Experimentally, NaNbO3 (Pbcm) has a formation enthalpy of -2.7277 eV/atom (298 K). ilmenite-type NaNbO3 was studied in r2SCANh, where its heat of formation equals -2.75 eV per atom.
Within phonons at Γ and the response to a field (r2SCAN+rVV10), Ge4SbTe4 (P3m1) (temperature: 300, bands: hse06, carriers: electrons, doping: 19) is found to have a static dielectric constant εs (AMSET input) of 83.0 and a ħω_po of 18 meV.
Within r²SCAN, a (100) slab of Zr2TiGeO8 (I-42m) is found to have a specific surface energy of 1.11 J/m².
Within PBEsol, with HSE06's band energies, LiNbCoGa (F-43m) (carriers: electrons) is found to have a valley factor for conduction electrons of 2.5.
Within r²SCAN, Y3Ta3NiOsIr4Sb6 (Pmm2) is found to have a ρ_calc of 11.17 g/cc, an E_compound − E_competing phases of 26 meV/atom and a cohesion energy of 5.95 eV per atom.
Within Boltzmann transport with scattering in proportion to the density of states (r2SCAN's bands fitted to HSE06's, with spin-orbit coupling), CdAs2 (Aea2) (temperature: 300, bands: hse06, doping: 20) is found to have a Seebeck coefficient at room temperature and an electron concentration of 10²⁰ cm⁻³ with a scattering rate proportional to the density of states of 46 μV/K and a Seebeck coefficient α at room temperature for 10²⁰ cm⁻³ hole doping with relaxation time τ ∝ 1/DOS of 61 μV/K.
BeSiS3 (Cmc21) was studied in MPB, on r2SCAN with the gap of HSE06, where its lower wavelength bound of a waveguide's anomalous-dispersion regime equals 641 nm.
V2CrMnSi (P212121) was studied in r²SCAN, where its ρ_calc equals 5.95 g/cc, its E_compound − E_competing phases equals 184 meV/atom, its cohesion energy equals 4.35 eV per atom and its D(EF) equals 0.56 per eV per atom.
Pb2TiGeO6 (Fm-3m) was studied in HSE06, where its heat of formation equals -1.84 eV per atom.
In experiments on Sr2Pb (Pnma), the volume is 38.47 Å³/atom (diffraction). Sr2Pb (P63/mmc) was studied in HSE06, where its average volume per atom equals 37.5 A^3/atom.
Within r²SCAN, a (001) slab of Mn3Co4Ge (I4/mmm) is found to have a specific surface energy of 2.00 J/m².
Within HSE06, CaInGaO4 (Pnma) (carriers: electrons) is found to have a min[E_CB2(k) − E_CB1(k)] for k near the CBM (HSE06) of 1.6 eV and a min[E_CB2(k) − E_CB1(k)] for k near the CBM (HSE06, up to 5 eV) of 1.60 eV.
Within r2SCAN with the gap of HSE06, with independent particles, GaAl4Sb4As (I-4) is found to have a largest principal refractive index at 1310 nm of 3.30.
CaMn2Al2 (I4/mmm) was studied in revTPSS, where its heat of formation equals 0.09 eV per atom.
CaSn4Te5 (I4/m) was studied in r2SCAN+rVV10, where its bulk modulus equals 46 GPa.
LiNi3AlO8 (R-3m) (temperature: 300) was studied in r2SCAN+U, where its maximum directional κL at room temperature from the r2SCAN+U phonon Boltzmann transport equation equals 34.93 W/m-K, its average κL at room temperature without isotope scattering (r2SCAN+U, phonon BTE) equals 33.81 W/m-K, its relative weight of four-phonon processes in the scattering of heat-conducting phonons at room temperature (r2SCAN+U Boltzmann transport) equals 4.6 %, its MFP above which phonons contribute half of κL at room temperature from the Boltzmann transport equation with r²SCAN+U equals 99.5 nm, its κph,a (300 K, r2SCAN+U BTE) equals 34.93 W/m-K and its lattice thermal conductivity along the b axis at room temperature (BTE, r2SCAN+U) equals 34.93 W/m-K.
LiTiO2 (I41/amd) was studied in r²SCAN, where its average volume per atom equals 8.7 A^3/atom.
Within AMSET without the carriers' screening of phonons (r2SCAN's bands fitted to HSE06's, with spin-orbit coupling), RbCu2TaTe4 (Pma2) (temperature: 300, bands: hse06, carriers: electrons, doping: 19) is found to have an n-type carrier mobility at room temperature computed with AMSET of 11 cm²/Vs, a μe (AMSET, 300 K, second-best axis) of 14 cm²/Vs, a relative contribution of polar optical phonons to electron scattering in the pure crystal at room temperature of 98 %, a polar optical phonon scattering rate of electrons in the pure crystal at room temperature of 152.1 per ps, an AMSET-calculated mobility at room temperature for an electron concentration of 10¹⁹ cm⁻³ of 9 cm²/Vs and an electron conductivity σn at room temperature (10¹⁹ electrons/cm³, AMSET) of 14 S/cm.
HgGeSe3 (P2221) was studied in r2SCAN+rVV10, where its bulk modulus equals 31 GPa.
Ba2YGaO5 (P21/c) was studied in r²SCAN, where its average volume per atom equals 16.5 A^3/atom.
Within r2SCAN+rVV10, TbSb (Fm-3m) is found to have a bulk modulus of 67 GPa.
La2Zr3N6 (C2/m) was studied in HSE06, where its magnetic moment per atom equals 0.00 Bohr magnetons per atom.
InSbO3 (Pnma) was studied in r2SCAN+rVV10, where its pressure derivative of the average refractive index (dn/dP) equals 0.88 10⁻³ per GPa, its maximum stress-optic coefficient equals 3.33 per TPa, its largest longitudinal-mode acousto-optic figure of merit equals 0.53 10⁻¹⁵ s³/kg and its highest value of the Brillouin figure n⁷p²/(ρv) equals 39.0 10⁻⁹ m² s/kg.
Cu3AlGeS5 (P1) was studied in r²SCAN, where its average volume per atom equals 18.3 A^3/atom.
Tl4Al3Si3O12F (P-43n) was studied in r²SCAN, where its bulk modulus equals 74 GPa.
A (110) slab of ScMgRhSn (F-43m) was studied in PBEsol, where its specific surface energy equals 1.14 J/m².
InGa4Al5Sb8As2 (P2) was studied in r2SCANh, where its computed band gap equals 1.58 eV.
A (001) slab of GdFeNi4 (Pmma) was studied in r²SCAN, where its specific surface energy equals 1.98 J/m².
Bi2Te (P-3m1) was studied in r2SCAN, intrinsic part, bands filled at 300 K, where its r2SCAN spin Hall conductivity with spin polarization parallel to the spin current equals 52 ħ/e S/cm and its spin Hall conductivity (r2SCAN) equals 69 ħ/e S/cm.
K14TlY10Sc5S30 (C2) (gap: own, wavelength: 193, period: 100, width: 30, height: 150) was studied in Meep, on r2SCAN, where its wire-grid polarizer extinction ratio at 193 nm equals 36.5 dB and its wire-grid transmittance T at λ = 193 nm equals 27 %.
ZnAlON (Pmc21) (temperature: 300, grain: 20) was studied in Boltzmann equation in PET-MAD, on a structure that the potential relaxed and DFT didn't, where its relative coherence contribution to the lattice thermal conductivity at room temperature (BTE, machine-learned potential) equals 0.47 %, its fractional four-phonon scattering rate Γ4/Γ_tot of heat-carrying phonons at room temperature from the Boltzmann transport equation (BTE) using an ML interatomic potential equals 6.5 %, its phonon mean-free-path at a normalised accumulated thermal conductivity of 0.5 at room temperature (Peierls–Boltzmann equation, ML interatomic potential) equals 179.0 nm, its a-axis lattice thermal conductivity at room temperature (BTE, machine-learned potential) equals 33.22 W/m-K, its lattice thermal conductivity κb at room temperature from BTE calculations with an ML potential equals 26.38 W/m-K and its c-axis κ_lat at room temperature from Boltzmann transport with a machine-learned force field equals 27.49 W/m-K.
Within r2SCANh, SiC (Pa-3) is found to have a magnetic moment per atom of 0.00 Bohr magnetons per atom.